DFT results

RuCuAl4 in I422 by PW91 => theoretical band-gap energy 0.00 eV
Ag₃PS₄ in Pmn2₁ by GGA-PBEsol => a-axis length 7.554 angstrom, lattice parameter b 6.778 angstrom, lattice constant c 6.466 angstrom, density ρ 4.844 g/cm3, mean nearest-neighbour (NN) spacing 2.224 angstrom [experiment: a = 7.647, b = 6.858, c = 6.506 Å (diffraction, on the paper's own axes)]
h-BN, biaxially strained by -2.4% in the (0001) plane by r²SCAN (remark: doubtful) => orientationally averaged effective hole mass (harmonic average) 0.941 m_0
Au2O3F in R-3m by WC => formation energy per atom -0.04 eV/atom
BaSrTi₂O₆ in Pm, (100) biaxial strain, ε∥ = +2.4%, ε⊥ = 0 by GGA-PBE => orientationally averaged effective hole mass (harmonic average) 1.281 m_0
In7P5As2 in R3m, -1.2% uniaxial strain along [0001] by GGA-PBEsol => a-axis length 4.211 angstrom, lattice constant c 71.15 angstrom, density ρ 5.053 g/cm3, mean nearest-neighbour (NN) spacing 2.550 angstrom, minimum first-shell distance around P 2.533 angstrom, longest P bond length in the first coordination shell 2.559 angstrom
Ti5NbN6 in P-3m1, +2.25% uniaxial strain along [1-100] by r²SCAN => a-axis length 3.057 angstrom, lattice constant c 14.78 angstrom, density ρ 5.857 g/cm3, mean nearest-neighbour (NN) spacing 2.125 angstrom, minimum first-shell distance around Ti 2.107 angstrom, longest Ti bond length in the first coordination shell 2.156 angstrom
Al₄SbAs₃ in P-43m, biaxially strained by -0.75% in the (001) plane by r²SCAN => lowest q = 0 optical phonon frequency ν_opt (minus sign if imaginary) 89.97 cm-1